Calculated properties

crystal	space group	system	theory	remark	result	lab value
In1 N1	-	-	PET-OMat-S+D3(BJ) (machine-learned potential)	without LO-TO splitting	ω_max(Γ) 556 cm-1	In1 N1 (F-43m): highest zone-centre phonon = 457 cm⁻¹ (film, Raman scattering)
Co2 Sn3 Y3	C2/m	-2.25% (001) biaxial strain	MACE-MPA-0 (machine-learned potential)	-	strain energy per atom 10.83 meV atom⁻¹; average in-plane stress (tensile positive) -3.473 GPa	-
Al2 La1 Li3	P6/mmm	+1% [11-20] uniaxial strain, lateral dimensions fixed	SOGGA	doubtful: the cells may differ in a second way, such as a distortion that only some of them made, so their differences needn't come from the stated change	average DOS within approximately ±0.2 eV of the Fermi level 0.716 states/eV per atom	-
Zn5HgSe3Te3	P3m1	-	DFT-LDA	-	volume 25 Å3/atom	-
MnHgCl2	C2/m	-	GGA-PBEsol	-	highest spin magnetic moment among all atomic sites 4.269 μ_B	-
B3 Nb1	R-3m	-	GGA-PBEsol	-	average DOS within approximately ±0.2 eV of the Fermi level 0.096 states/eV per atom	-
Cd1 Cl6 Rh1	R-3	-	r²SCAN	-	volume 23 Å3/atom	-
ordered In0.5Al0.5P0.5As0.5	P3m1	+3% uniaxial deformation along [1-100]	MGGAC	-	m_e* 0.37 m0	-
Pd4 Rh1 Sc5	P4/mmm	-1% (100) biaxial strain	r²SCAN-L	-	average DOS within approximately ±0.2 eV of the Fermi level 0.617 states/eV per atom	-
LiCdPS4	I-4	-	GGA-PBEsol	-	volume 23 Å3/atom	-
Mg2 Pd1 Sr1	Cmcm	-	GGA-PBEsol	doubtful: the k-mesh, or the interpolation on it, may be too coarse	average DOS within approximately ±0.2 eV of the Fermi level 0.614 states/eV per atom	-
B1 N2 Sc1	R3m	-	DSH	-	calculated band gap 3.9 eV	-